First-principles data

Task: estimate the r2SCAN+rVV10 result for Ge2H12B2N2 in P21/c (at 4 GPa).
Answer: volume 7.8 Å³ per atom

Task: estimate the SevenNet-0 (machine-learned potential) result for Nb2Ti4Mo3 in P-3m1 (remark: doubtful: it relaxed to a cell whose proportions differ from the given one's by over 8%; without LO-TO splitting).
Answer: highest zone-center phonon frequency 211 cm⁻¹

Q: What does AM05 give for ordered Cd$_{0.5}$Zn$_{0.5}$Te in #115 (+2% uniaxial strain along [110])?
A: The hole mass (harmonic mean over directions) is 0.170 m_e.

Task: estimate the DFT-LDA result for InGaPAs in Pmm2 (remark: doubtful: the gap is so narrow that the bands may be inverted).
Answer: mean electron effective mass 0.02 electron masses

Task: estimate the MACE-MPA-0 (machine-learned potential) result for CoPt$_2$Ni$_9$ in #123.
Answer: formation energy -0.04 eV per atom

Q: What does optPBE-vdW give for Rb$_2$MnBr$_4$ in #69 (+2% uniaxial strain along [001])?
A: The largest spin moment on one atom is 4.319 μB.

Task: estimate the DFT (PBEsol) result for LaCuV$_2$O$_7$Cl in #123.
Answer: net magnetic moment 0.03 μB per atom

Task: estimate the PET-MAD-S 1.6+D3(BJ) (machine-learned potential) result for trilithium vanadate (Li$_3$VO$_4$) in #13 (-3% uniaxial strain along [010]).
Answer: volume 8.1 Å³ per atom
As measured, unstrained Li3VO4 (Pmn21) has a volume of 10.65 Å³/atom (diffraction).